Calculated properties

* rhombohedral C11 Si1 Sn2 (space group R3m): DFT (LDA) (remark: doubtful) D(E) averaged from about 0.4 eV below to about 0.4 eV above E$_F$ 0.071 states/eV per atom
* monoclinic Nb1 O8 Ru3 (space group C2/m), at 10 GPa: WC D(E) averaged from about 0.4 eV below to about 0.4 eV above E$_F$ 0.665 states/eV per atom
* cubic B12 Zr1 (space group Fm-3m), biaxially strained by +1.2% in the (111) plane: r2SCAN+rVV10 D(E) averaged from about 0.4 eV below to about 0.4 eV above E$_F$ 0.098 states/eV per atom
* hexagonal Ge3 Sc5 (space group P6$_3$/mcm), +2.4% [1-100] uniaxial strain, lateral dimensions fixed: DFT-PBEsol D(E) averaged from about 0.4 eV below to about 0.4 eV above E$_F$ 0.702 states/eV per atom, strain energy per atom 7.032 meV per atom, stress along the uniaxial loading direction (positive for tension) 4.642 GPa
* VRu2Ga (space group Fm-3m): DFT-PBEsol D(E) averaged from about 0.4 eV below to about 0.4 eV above E$_F$ 0.339 states/eV per atom
* orthorhombic Al1 Ir6 Li5 (space group Immm), constrained to the Mg$_5$Ir$_6$Al lattice: DFT-HSE06 D(E) averaged from about 0.4 eV below to about 0.4 eV above E$_F$ 0.654 states/eV per atom
* tetragonal Co2 Ir12 Ni1 (space group I4/m), biaxially strained by +1.6% in the (001) plane: vdW-DF-cx D(E) averaged from about 0.4 eV below to about 0.4 eV above E$_F$ 1.188 states/eV per atom, electron spin polarization in an energy window around E$_F$ -1.16 %, largest atomic spin magnetic moment 0.887 μB
* orthorhombic Ga1 Pd1 (space group Pnma): DFT-PBEsol D(E) averaged from about 0.4 eV below to about 0.4 eV above E$_F$ 0.347 states/eV per atom
* orthorhombic Ge5 V2 Zr4 (space group Ibam): r2SCAN+rVV10 D(E) averaged from about 0.4 eV below to about 0.4 eV above E$_F$ 0.526 states/eV per atom
* tetragonal Ce1 S2 (space group P4/nmm): DFT-PBEsol D(E) averaged from about 0.4 eV below to about 0.4 eV above E$_F$ 2.765 states/eV per atom
* tetragonal Cu4 O3 (space group I4$_1$/amd), -2.4% biaxial (110) strain at constant perpendicular cell length: DFT-PBEsol D(E) averaged from about 0.4 eV below to about 0.4 eV above E$_F$ 0.427 states/eV per atom, electron spin polarization in an energy window around E$_F$ 3.65 %, largest atomic spin magnetic moment 0.252 μB; vs measured: Cu4 O3 (I41/amd): ordered moment = 0.46 μB (for Cu, on Cu²⁺, the only magnetic site, by neutron diffraction, on a natural single crystal)
* monoclinic Nb1 Pt3 (space group P2$_1$/m), biaxially strained by -3.6% in the (010) plane: DFT-r2SCAN D(E) averaged from about 0.4 eV below to about 0.4 eV above E$_F$ 0.484 states/eV per atom, strain energy per atom 62.94 meV per atom, mean in-plane stress (negative in compression) -17.15 GPa
* orthorhombic Hf1 Ru1 Sc1 (space group Pmmm), +0.75% uniaxial deformation along [010]: DFT-r2SCAN D(E) averaged from about 0.4 eV below to about 0.4 eV above E$_F$ 0.757 states/eV per atom, strain energy per atom 0.423 meV per atom, stress along the uniaxial loading direction (positive for tension) 1.061 GPa
* orthorhombic As1 S4 Sc6 (space group Cmcm): HSEsol D(E) averaged from about 0.4 eV below to about 0.4 eV above E$_F$ 0.452 states/eV per atom
* orthorhombic Ir1 P1 (space group Pnma): optB88-vdW D(E) averaged from about 0.4 eV below to about 0.4 eV above E$_F$ 0.378 states/eV per atom
* cubic Bi1 O3 Ru1 (space group Pm-3m), constrained to the CrBiO$_3$ lattice: vdW-DF D(E) averaged from about 0.4 eV below to about 0.4 eV above E$_F$ 0.766 states/eV per atom
* tetragonal Cd1 Pb2 Sn1 Te4 (space group I4/mmm): DFT-r2SCAN (remark: doubtful) D(E) averaged from about 0.4 eV below to about 0.4 eV above E$_F$ 0.133 states/eV per atom
* tetragonal Ni1 P2 Si1 (space group P-4m2), chemically ordered, P-4m2: DFT-r2SCAN D(E) averaged from about 0.4 eV below to about 0.4 eV above E$_F$ 0.395 states/eV per atom
* orthorhombic Ir2 Mg1 N6 (space group Cmmm), constrained to the MgIr$_2$O$_6$ lattice: MS1 D(E) averaged from about 0.4 eV below to about 0.4 eV above E$_F$ 0.510 states/eV per atom
* orthorhombic Cr1 Te5 (space group Cmcm): PBEsol+SOC D(E) averaged from about 0.4 eV below to about 0.4 eV above E$_F$ 0.501 states/eV per atom, largest atomic spin magnetic moment 2.509 μB, max. abs. orbital moment on a single atom 0.015 μB
* orthorhombic Al10 Co3 Ni1 Ti2 (space group Amm2), -0.8% uniaxial deformation along [010]: DFT-r2SCAN D(E) averaged from about 0.4 eV below to about 0.4 eV above E$_F$ 0.408 states/eV per atom, strain energy per atom 0.705 meV per atom, stress along the uniaxial loading direction (positive for tension) -2.193 GPa
* tetragonal Br1 Co1 La1 Nb2 O7 (space group P4/mmm), biaxially strained by -1.5% in the (001) plane: AM05 D(E) averaged from about 0.4 eV below to about 0.4 eV above E$_F$ 0.386 states/eV per atom, electron spin polarization in an energy window around E$_F$ -75.20 %, largest atomic spin magnetic moment 2.502 μB
* trigonal Rh1 Sn4 (space group P3$_1$21), at 1 GPa: HISS D(E) averaged from about 0.4 eV below to about 0.4 eV above E$_F$ 0.227 states/eV per atom
* tetragonal Hf3 O8 W1 (space group P-4m2): TPSS D(E) averaged from about 0.4 eV below to about 0.4 eV above E$_F$ 0.314 states/eV per atom
* orthorhombic C1 Cr1 N2 Ti2 (space group Fmm2), at 4 GPa: DFT-HSE06 D(E) averaged from about 0.4 eV below to about 0.4 eV above E$_F$ 0.184 states/eV per atom, largest atomic spin magnetic moment 2.397 μB
* monoclinic Cr3 Mo2 W6 (space group C2/m): DFT-HSE06 D(E) averaged from about 0.4 eV below to about 0.4 eV above E$_F$ 0.435 states/eV per atom
* Ti3O (space group R32), at 2 GPa: MS-PBEl D(E) averaged from about 0.4 eV below to about 0.4 eV above E$_F$ 0.676 states/eV per atom
* tetragonal Ge3 Hf4 Mo1 (space group I4/mcm): vdW-DF-cx D(E) averaged from about 0.4 eV below to about 0.4 eV above E$_F$ 0.547 states/eV per atom
* rhombohedral Mo8 Ta1 Zr3 (space group R3m): HISS D(E) averaged from about 0.4 eV below to about 0.4 eV above E$_F$ 0.363 states/eV per atom
* monoclinic Co5 Fe2 Ni5 (space group C2/m), biaxially strained by +1% in the (010) plane: BEEF-vdW D(E) averaged from about 0.4 eV below to about 0.4 eV above E$_F$ 1.016 states/eV per atom, electron spin polarization in an energy window around E$_F$ -66.32 %, largest atomic spin magnetic moment 2.669 μB
* orthorhombic Co1 Ni4 Pd1 Pt2 Si4 (space group Amm2): DFT (LDA) D(E) averaged from about 0.4 eV below to about 0.4 eV above E$_F$ 0.365 states/eV per atom
* orthorhombic Sc1 Y5 Zn6 (space group Immm): DFT-HSE06 D(E) averaged from about 0.4 eV below to about 0.4 eV above E$_F$ 0.638 states/eV per atom